Formula, Space group, System, Method, Remark, Result, expt.
Pb3Ge2Si, "P3m1, no. 156", under 0.5 GPa, DFT-PBE, -, change in cell volume -1.296 %, -
SnSiC2, P63mc, +1.5% uniaxial strain along [11-20], DFT (LDA), -, hole effective mass (harmonic mean over directions) 0.511 mₑ, -
PtZrSe4, "P2/m, no. 10", under 2 GPa, r²SCAN+D3(BJ), -, maximum first-shell bond length around selenium 2.675 angstrom; change in cell volume -5.020 %, -
Re11CrB4, "Amm2, no. 38", -, DFT-PBE, -, formation energy -0.2 eV atom⁻¹, -
zinc-blende SiGe, "F-43m, no. 216", ε_biax = +1.6% in the (001) plane, Tersoff (force field), -, atomic volume 22 Å^3/atom, -
B6P5N, "Cm, no. 8", -, r²SCAN+rVV10, doubtful, effective mass of electrons 0.38 mₑ, -
LiPdMnF6, P42nm, -, DFT-r2SCAN, -, maximum local spin moment 4.460 μ_B, -
Al3Ga2Sb2As3, "Cm, no. 8", -, MACE-MPA-0+D3(BJ) (machine-learned potential), -, lowest q = 0 optical phonon frequency ν_opt (minus sign if imaginary) 53.21 cm⁻¹, -
tetrataenite (FeNi), -, ε_biax = +0.5% in the (001) plane, DFT-PBE, -, magnetic moment 1.6 μB/atom, "unstrained Fe0.5Ni0.5 (alloy, Fm-3m): saturation moment per atom = 1.69 μB (experimental value quoted from Swartzendruber et al.)"
GeSi3O8, "Immm, no. 71", -, DFT (LDA), -, calculated band gap 3.5 eV, -
HgCdSeTe, "P3m1, no. 156", -, MACE-MPA-0+D3(BJ) (machine-learned potential), -, formation energy -0.3 eV atom⁻¹, -
10H-SiC, "P3m1, no. 156", ε_biax = +2.4% in the (0001) plane, GFN1-xTB (tight binding), -, atomic volume 12 Å^3/atom, unstrained SiC (P3m1): volume = 10.34 Å³/atom (diffraction)
β-Li3N, P63/mmc, +2.25% biaxial strain in the (10-10) plane, DFT (LDA), -, total energy per atom referenced to zero strain 3.664 meV atom⁻¹; mean in-plane normal stress in the tension-positive convention 3.641 GPa, -
Ga2CS, "P3m1, no. 156", "under biaxial strain of +3.6% in the (10-10) plane, other dimensions fixed", PET-MAD-S 1.6 (machine-learned potential), -, lowest q = 0 optical phonon frequency ν_opt (minus sign if imaginary) 109.6 cm⁻¹, -
SnTiSr2O6, "P4/mmm, no. 123", under 6 GPa, rigid-ion Morse (force field), -, atomic volume 12 Å^3/atom, -
TiTe2, -, two-dimensional (2D) nanosheet, DFT-PBEsol, -, vacuum work function 4.8 eV, -
Bi3As5O12, P1, -, PBE+D3(BJ), -, atomic volume 16 Å^3/atom, -
ReSeTe, "P-6m2, no. 187", -, rev-vdW-DF2, -, formation energy 0.1 eV atom⁻¹, -
Cd4S3Se, "P3m1, no. 156", under 8 GPa, DFT-PBE, doubtful, mean clamped-ion dielectric constant 6.289, -
CdI2-type PdTe2, -, under uniaxial strain of +1% in the [1-100] direction, DFT-PBEsol, -, mean lateral strain ε_lat -0.377 %, -
SnWO5, Pmn21, -, DFT (LDA), -, hole effective mass (harmonic mean over directions) 2.305 mₑ, -
CdAuSi8, "Cmmm, no. 65", -, DFT-PBEsol, -, formation energy 0.2 eV atom⁻¹, -
Ca2Mn3O8, C2/m, -, PBE+U, -, magnetic moment 0.7 μB/atom, -
PbO, Pmn21, "+1.5% biaxial strain in the (010) plane, other dimensions held", HSE06@PBE, -, calculated lowest direct bandgap 2.769 eV, "unstrained PbO (P4/nmm): smallest direct gap = 2.84 eV (300 K, optical absorption)"